BaMgSe2 (P6_3/mmc); SG4; calculated lowest direct bandgap 1.660 eV
Hf5Sc3In (Fmm2); r²SCAN; mean separation ⟨d⟩ between hafnium and its 12 closest neighbors 3.170 Å
Rb2CuF5 (P4/mmm); MGGAC (remark: not the ground state); magnetic moment per atom 0.2 μ_B/atom
La4Sb2S3 (P-3m1); r²SCAN+D3(BJ); density 5.196 g/cc; mean nearest-neighbour distance 2.970 Å; lattice parameter a 4.478 Å; unit-cell edge length c 16.48 Å; mean first-shell distance at the La site 3.008 Å
WMoSi2 (Imm2); HISS; V/N 14 Å^3/atom
Sc3AlN4 (C2/m); HSEsol; calculated lowest direct bandgap 2.380 eV
BaSrCrTaO6 (F-43m); mBJ (remark: not the ground state); magnetic moment per atom 0.3 μ_B/atom
MgAuGa (F-43m); HSE06; lowest optical phonon frequency at Γ (imaginary shown as negative) 128.6 cm-1
CdMg4S4Se (I-4m2); PBEsol+D3; calculated band gap 2.6 eV
Sc2TiN2 (Immm); LDA; heat of formation -1.8 eV atom⁻¹
Mg3Pt2PdGa3 (P-62m); LDA (remark: doubtful: it includes the strain energy of another functional's geometry); heat of formation -0.7 eV atom⁻¹
MgHgTeSe (Pmm2); B3LYP+SOC; V/N 32 Å^3/atom
Nb5Mo3 (P4/mmm), +1% biaxial strain in the (100) plane; SevenNet-l3i5 (machine-learned potential); V/N 18 Å^3/atom
Ge5C3 (I-42m), on the lattice of Si5C3; HSE06; calculated lowest direct bandgap 0.927 eV
Mg2Au2AlGa (P-4m2); RPA@r²SCAN; ΔH_mix relative to MgAuGa (F-43m) and MgAuAl (F-43m) 2.793 meV/atom
Pb4Zn2SeTe5 (P3m1); r²SCAN (remark: doubtful: this method may have relaxed the cell to another structure than the given one); calculated lowest direct bandgap 0.881 eV
SrAuBi (P6_3/mmc); MACE-MPA-0+D3(BJ) (machine-learned potential) (remark: without LO-TO splitting); highest phonon wavenumber at q = 0 (without LO–TO splitting) 126 cm-1
RhNiCu2 (Pmm2); GGA-PBEsol; magnetic moment per atom 0.2 μ_B/atom
PtTiNb2S8 (P3m1), +1.2% biaxial strain in the (0001) plane; r²SCAN+D3(BJ); lattice parameter a 3.466 Å; unit-cell edge length c 22.59 Å; density 4.841 g/cc; mean nearest-neighbour distance 2.446 Å; shortest Nb nearest-neighbour distance 2.490 Å; longest Nb bond length in the first coordination shell 2.493 Å
SrAuSb (P-6m2), +0.8% uniaxial strain along [11-20]; MACE-MPA-0 (machine-learned potential); strain energy Es 0.454 meV/atom; uniaxial tensile stress (negative in compression) 0.630 GPa
scheelite-type zirconium orthosilicate, at 15 GPa; DD-RSH-CAM; calculated band gap 7.8 eV; vs measured: ZrSiO4 (amorphous) at ambient pressure: band gap 6.0 eV
Ti6AgGa (P-6m2); PET-OMat-S (machine-learned potential); V/N 17 Å^3/atom
In2GaAsBi2 (I-4m2); LDA; lowest optical phonon frequency at Γ (imaginary shown as negative) 27.86 cm-1
PbMgSnS3 (P3m1); MACE-MPA-0 (machine-learned potential); heat of formation -0.7 eV atom⁻¹
Ti4V (I4/m); TASK; electronic DOS in a window of about ±0.2 eV centered on the Fermi energy 1.758 states/eV per atom
CuAgGa2Se2Te2 (P1); PET-OMat-S (machine-learned potential); Hill shear modulus 20.13 GPa; VRH-averaged elastic modulus E 53.03 GPa; polycrystalline Poisson's ratio ν (Hill average) 0.317; isotropic aggregate VP 3.672 km/s; polycrystalline shear wave velocity 1.899 km/s; Debye temperature from elastic constants 211.2 K
GaAl3BAs5 (R3m); Hartree-Fock; calculated band gap 6.7 eV
Ge5C (P-6m2); r²SCAN; calculated band gap 0.0 eV
LuSc2N (R-3m); MACE-MPA-0 (machine-learned potential); V/N 20 Å^3/atom
LuZnAsO (P4/nmm); r²SCAN; heat of formation -2.0 eV atom⁻¹
Sc2RuZn2 (I4/mmm); GGA-PBEsol; V/N 17 Å^3/atom
Pd2B (I4/mcm); r²SCAN; V/N 12 Å^3/atom; vs measured: Pd2B (Pnnm): volume 12.47 Å³/atom (diffraction)